* EuPb3 [P4/mmm]: optB88-vdW+U maximum local spin moment 6.746 Bohr magnetons
* Mg2CuZnO4 [R3m, rhombohedral]: HSE03 maximum local spin moment 0.648 Bohr magnetons
* NaCrSe2 [R-3m], +3% biaxial strain in the (0001) plane, other dimensions held: PBE+U maximum local spin moment 3.405 Bohr magnetons [experiment: unstrained NaCrSe2 (R-3m): ordered moment = 2.3 μB (for Cr, neutron diffraction)]
* Ba4HfCr3O12 [Cmmm]: PBE+U maximum local spin moment 2.240 Bohr magnetons
* BaMnO3 (barium manganite) [R3m, rhombohedral], +4.5% biaxial (0001) strain at constant perpendicular cell length: optB88-vdW maximum local spin moment 2.549 Bohr magnetons [experiment: unstrained BaMnO3 (P63/mmc): ordered moment = 1.31 μB (for Mn, 1.7 K, neutron powder diffraction)]
* K2MgFeF6 [C2/m]: DFT-HSE06 maximum local spin moment 3.494 Bohr magnetons
* Sr3FeSi5O14 [P1, triclinic]: PBE+U maximum local spin moment 3.750 Bohr magnetons
* LiCr3Mn2O8 [R-3m, rhombohedral]: DFT-r2SCAN maximum local spin moment 4.210 Bohr magnetons
* rhombohedral chromium sesquisulfide: DFT-PBE maximum local spin moment 2.451 Bohr magnetons [experiment: ordered moment = 1.72 μB (β, for Cr, 4.2 K, Cr I site)]
* HfMoS4, two-dimensional crystal: DFT-PBE (remark: doubtful) maximum local spin moment 0.152 Bohr magnetons
* Ruddlesden–Popper Sr2FeO3F: DFT-r2SCAN maximum local spin moment 3.910 Bohr magnetons
* CdCoCl4 [C2/m], +1.2% biaxial strain in the (100) plane: rev-vdW-DF2 maximum local spin moment 2.498 Bohr magnetons, E_strain 1.234 meV atom⁻¹, average in-plane normal stress (+ tensile, − compressive) 0.960 GPa
* Ni4SiGeO8 [F-43m, cubic], (001) in-plane biaxial strain of -4.5%: DFT-PBE maximum local spin moment 1.550 Bohr magnetons, E_strain 45.34 meV atom⁻¹, average in-plane normal stress (+ tensile, − compressive) -17.13 GPa
* MnNiCl4 [Cmmm, orthorhombic], [001], [010] shear strain component = +2.25%: PW91 maximum local spin moment 4.188 Bohr magnetons, E_strain 0.882 meV atom⁻¹, shear component of the stress tensor 0.635 GPa
* K2CoNiO4 [P-3m1, trigonal]: DFT-PBEsol maximum local spin moment 0.770 Bohr magnetons
* Cu2CoSnSe4 (copper cobalt tin selenide) [C2, monoclinic]: DFT (LDA) maximum local spin moment 1.797 Bohr magnetons
* NaNiGeO4 [P212121]: DFT-r2SCAN maximum local spin moment 1.980 Bohr magnetons
* KMn4F13 [I-4, tetragonal]: PBE+U maximum local spin moment 3.870 Bohr magnetons
* Eu3FeO [Pm-3m], -1% biaxial strain in the (110) plane: DFT-PBE maximum local spin moment 6.542 Bohr magnetons, E_strain -7.548 meV atom⁻¹, average in-plane normal stress (+ tensile, − compressive) -1.190 GPa
* LiMnF3 [P6_322, hexagonal]: PBE+U maximum local spin moment 4.680 Bohr magnetons
* LiFePO4 (LFP) [R-3, rhombohedral]: DFT-PBE (remark: not the ground state) maximum local spin moment 3.307 Bohr magnetons [experiment: LiFePO4 (olivine, orthorhombic, Pnma): ordered moment = 4.09 μB (for Fe, quoted from earlier work)]
* Ti5VSn3 [P6_3/mcm, hexagonal]: DFT-PBE maximum local spin moment 0.000 Bohr magnetons
* La2CoTiO6 [Fm-3m]: DFT-HSE06 (remark: not the ground state) maximum local spin moment 2.644 Bohr magnetons [experiment: La2CoTiO6 (P21/c): ordered moment = 2.88 μB (for Co, 1.5 K, neutron powder diffraction)]
* CrPO5 [P4/n], on the lattice of MoPO5: vdW-DF-cx maximum local spin moment 0.943 Bohr magnetons